- tetragonal Cr₃Ru(110) slab (P4/mmm, No. 123), 8.0 Å film: r²SCAN (remark: doubtful) work function 4.71 eV
- LaCu₂, (110)-cut slab, about 13 Å thick, with Ag for the outermost Cu: vdW-DF-cx density of states within about 0.2 eV of the Fermi level 0.680 states/eV per atom
- monoclinic Nb₃WMo₆(010) slab (P2₁/m, No. 11), 8.9 Å film: HSE12s work function 4.48 eV
- Pt5NiGeSi2 (C2), neutral Pt-on-Ge antisite, 36-atom cell, from the pure elements: MACE-MPA-0 (machine-learned potential) defect formation energy 2.25 eV
- rhombohedral Fr₃K₂AgP₂ (R-3m, No. 166): PBEsol bulk modulus 19 GPa
- Y6In2N (Fm-3m), (111) surface, 16.6 Å film: r²SCAN+D3(BJ)-ATM work function 3.57 eV
- wurtz-stannite Cu₂FeSiS₄: BEEF-vdW largest spin moment on one atom 3.192 μB; vs experimental value: ordered moment = 2.9 μB (for Fe, give or take 0.1, at 2 K, by neutron diffraction, on a powder)
- MgCd2S2Te (P3m1): PET-MAD-S 1.6 (machine-learned potential) (remark: without LO-TO splitting) top optical phonon 308 cm-1